| formula | space group | case | theory | remark | result | experimental value |
|---|---|---|---|---|---|---|
| InAl2AsBi2 | Cm | - | DFT (PBEsol) | doubtful: it includes the strain energy of another functional's geometry | formation energy -0.02 eV/atom | - |
| B20 cobalt monosilicide | - | - | DFT (r2SCAN) | - | bulk modulus 245 GPa | bulk modulus = 207 GPa |
| AlSn | P63/mmc | - | WC | - | volume 23.6 Å³/atom | - |
| HfTiSi2 | Pmc21 | -0.75% biaxial strain in the (001) plane | DFT (PBE) | - | volume 16.0 Å³/atom | - |
| Gd2Fe12Co3Al2 | R-3m | - | PBE+U | - | largest spin moment on one atom 7.070 μB | - |
| ordered SrZr0.5Ti0.5O3 | Fm-3m | - | r2SCAN+rVV10 | - | lowest optical phonon at the zone centre (negative if imaginary) -142.6 cm⁻¹ | - |
| Mg3PbF8 | Pm-3m | - | DFT (PBE) | - | hole mass (harmonic mean over directions) 1.997 m_e | - |
| ordered In0.5Al0.5N | P3m1 | under biaxial strain of +1% in the (0001) plane, other dimensions fixed | SevenNet-0 (machine-learned potential) | - | energy relative to the unstrained cell 3.109 meV/atom; mean in-plane stress, positive in tension 3.665 GPa | - |
| cesium strontium bromide (CsSrBr3) | Pnma | under biaxial strain of +3% in the (001) plane, other dimensions fixed | DFT (PBE) | - | mean distance to the nearest neighbour 3.243 Å; shortest distance from Cs to its first shell of neighbours 3.805 Å; longest distance from Cs to its first shell of neighbours 4.229 Å | - |
| K2Hg3Te4 | P-43m | at 1 GPa | PBEsol+D3(BJ) | - | volume 34.4 Å³/atom | - |
| Ta2CN | P-6m2 | -1.2% strain applied along the [0001] axis | SCAN | - | density of states within about 0.2 eV of the Fermi level 0.456 states/eV per atom; mean Fermi velocity 4.311 10⁵ m/s; energy relative to the unstrained cell 4.401 meV/atom; uniaxial stress, positive in tension -10.19 GPa | - |
| Al2SnO5 | P-1 | -0.8% biaxial strain in the (001) plane | DFT (PBE) | - | lattice constant a 5.783 Å; lattice constant b 7.506 Å; lattice constant c 8.537 Å; density 4.814 g/cm³; mean distance to the nearest neighbour 1.899 Å; shortest distance from O to its first shell of neighbours 1.876 Å | - |
| ordered Ge0.125Si0.875 | Pm | +1.5% shear, axes [010] and [100] | PET-OMat-S (machine-learned potential) | - | lowest optical phonon at the zone centre (negative if imaginary) 87.84 cm⁻¹ | - |
| ZrSSe | P3m1 | - | hybrid DFT (HSE06) | - | calculated band gap 1.11 eV | ZrSSe (P-3m1): band gap = 1.46 eV (single crystal, n-type, approximate) |
| CaPbTi2O6 | Amm2 | - | DFT (PBE) | - | volume 13.2 Å³/atom | - |
| MnFeGe | P63/mmc | - | DFT (LDA) | - | magnetic moment 0.84 μB/atom | - |